Computed values

| formula | space group | case | functional | result | observed |
|---|---|---|---|---|---|
| TiMo₂CrB₄ | No. 38 | - | PBE | lattice constant a 6.081 Å; lattice constant b 3.119 Å; lattice constant c 8.332 Å | - |
| GaAlNAs | No. 160 | - | PBE | lattice constant a 3.625 Å; lattice constant c 18.07 Å; density 4.496 g/cm³; mean distance to the nearest neighbour 2.077 Å; shortest distance between two atoms 1.885 Å | - |
| ScCl₃ (scandium chloride) | - | bromine atom occupying a chlorine lattice site in a sheet, on 1 of 24 sublattice sites | PBE | lattice constant a 6.507 Å; height between the outermost atoms 3.067 Å; mean distance from the doped site to its 2 nearest neighbours 2.662 Å; change in area per atom 0.413 % | - |
| BaCdPF | No. 129 | - | PBEsol | lattice constant a 4.299 Å; lattice constant c 9.411 Å; density 5.724 g/cm³; mean distance to the nearest neighbour 2.655 Å; shortest distance between two atoms 2.628 Å | a = 4.33 Å (powder) |
| Sn₅Ge₁₁ | No. 25 | arsenic atom occupying a germanium lattice site (site 3 of 7), doped with 9.09% arsenic | PBEsol | lattice constant a 4.276 Å; lattice constant b 16.86 Å; lattice constant c 5.925 Å; mean distance from the doped site to its 4 nearest neighbours 2.601 Å; change in volume per atom 1.177 % | - |
| PtSSe | No. 156 | bismuth atom occupying a selenium lattice site (site 2 of 5), doped with 20% bismuth | PBE+D3(BJ) | lattice constant a 3.688 Å; lattice constant c 24.05 Å; mean distance from the doped site to its 3 nearest neighbours 2.758 Å; change in volume per atom 2.489 % | - |
| In₃AlP₂As₂ | No. 160 | - | PBE | lattice constant a 4.212 Å; lattice constant c 41.30 Å | - |
| TiSnS2Te2 | P3m1 | P substituting for S (next to 3 Sn), 1 in 8 | r2SCAN+D3(BJ) | lattice constant a 3.717 Å; lattice constant c 12.84 Å; mean distance from the doped site to its 3 nearest neighbours 2.548 Å; change in volume per atom -0.315 % | - |
| AlN | F-43m | Ge substituting for N, 1 in 16 | r2SCAN | lattice constant a 4.449 Å; mean distance from the doped site to its 4 nearest neighbours 2.261 Å; change in volume per atom 5.729 % | - |
| spinel cadmium stannate | - | - | r2SCAN | lattice constant a 9.222 Å | a = 9.206 Å (cubic spinel) |
| Zn₂SeTe | No. 156 | iodine atom occupying a tellurium lattice site, on 1 of 9 sublattice sites | PBEsol | lattice constant a 4.156 Å; lattice constant c 6.789 Å; mean distance from the doped site to its 4 nearest neighbours 2.807 Å; change in volume per atom 1.495 % | - |
| OsRuAs₄ | No. 10 | - | PBE | lattice constant a 5.478 Å; lattice constant b 3.030 Å; lattice constant c 6.246 Å | - |